Computed values

HgN2 (No. 12) by HSE06 → calculated smallest direct gap 1.780 eV
alpha-AlH3, at 15 GPa by HSE06@PBE → calculated smallest direct gap 4.735 eV; vs measured: AlH3 (R-3c) at ambient pressure: optical gap = 3.72 eV (powder, UV-vis diffuse reflectance absorption edge)
C8H32N4O16P4 (No. 82) by optB86b-vdW → calculated smallest direct gap 5.612 eV
YF3 (P63/mmc) by BEEF-vdW → calculated smallest direct gap 7.439 eV
ZnCaO2 (No. 59), +2.4% (001) biaxial strain by HSE06@PBE → calculated smallest direct gap 4.290 eV
Zn2Cd2STe3 (No. 160), same cell size and shape as Hg2Zn2STe3 by r2SCAN → calculated smallest direct gap 0.502 eV
HgCd3TeSe3 (R3m) by PBEsol (remark: doubtful: the gap is so narrow that the bands may be crossed or inverted) → calculated smallest direct gap 0.033 eV
delafossite InCuO2 (No. 166) by B3PW91 → calculated smallest direct gap 2.906 eV
Cs6OSe2 (No. 164), at 1.5 GPa by RS-DDH → calculated smallest direct gap 3.670 eV
RhRb3H6 (No. 225), at 3 GPa by LMBJ → calculated smallest direct gap 4.356 eV
ScIn3O6 (No. 148), applied [11-20]–[0001] shear of +1.8% by HSE06 → calculated smallest direct gap 3.642 eV
Cd4Rb3CsO2S4 (No. 1) by evGW@r²SCAN → calculated smallest direct gap 3.227 eV
GaP (No. 166), applied [11-20]–[1-100] shear of +3% by WC+SOC → calculated smallest direct gap 1.031 eV; vs measured: unstrained GaP (zincblende, F-43m): smallest direct gap = 2.78 eV (300 K)
Nb13CuO33 (No. 12) by AM05 → calculated smallest direct gap 1.269 eV
SnSc2CdO6 (No. 146) by r2SCAN → calculated smallest direct gap 3.307 eV
SnSi5N8 (F-43m) by GLLB-SC → calculated smallest direct gap 5.828 eV
CuAg3S2 (No. 88) by HSE06 → calculated smallest direct gap 2.032 eV; vs measured: CuAg3S2 (jalpaite, I41/amd): optical gap = 1.05 eV (optical reflectance)
C4H5NO4Te (No. 2) by DD-RSH-CAM → calculated smallest direct gap 4.156 eV
RuAl2 (Fddd), -2% biaxial strain in the (001) plane by TASK (remark: doubtful: the gap is so narrow that the bands may be crossed or inverted) → calculated smallest direct gap 1.532 eV
AcLaTl2Te3Se (C2/m), +1% biaxial strain in the (001) plane, other dimensions held by PBE0 → calculated smallest direct gap 2.768 eV
C2N2Te3 (No. 62), +1.2% (100) biaxial strain by HSEsol → calculated smallest direct gap 2.282 eV
KB3S5 (No. 1) by r2SCAN → calculated smallest direct gap 2.962 eV
C14H14N4O6 (P-1), +3% uniaxial strain along [100] by r²SCAN+rVV10 → calculated smallest direct gap 2.354 eV
Mg5PbSe4Te2 (No. 156) by SG4 → calculated smallest direct gap 1.575 eV
BiTaO4 (Cmc21) by r²SCANh → calculated smallest direct gap 4.221 eV; vs measured: BiTaO4 (P-1): band gap = 2.77 eV (powder, UV-visible diffuse reflectance)
Hg3MgS2Se2 (No. 42) by HLE16 → calculated smallest direct gap 1.199 eV
Cd7S2Se2Te3 (No. 160) by r²SCAN0 → calculated smallest direct gap 1.780 eV
Al3Ga2InN6 (No. 156) by GW (G0W0 from PBE) → calculated smallest direct gap 2.326 eV
GeF4 (No. 217) by SCAN → calculated smallest direct gap 6.882 eV
MgTeMoO6 (No. 18), +3% (001) biaxial strain, out-of-plane dimension fixed by DD-r²SCANH → calculated smallest direct gap 5.108 eV
SnSi4O9 (No. 5), at 1.5 GPa by GW (G0W0 from r²SCAN) → calculated smallest direct gap 5.484 eV
BiIrF6 (R-3) by HSE06 → calculated smallest direct gap 3.841 eV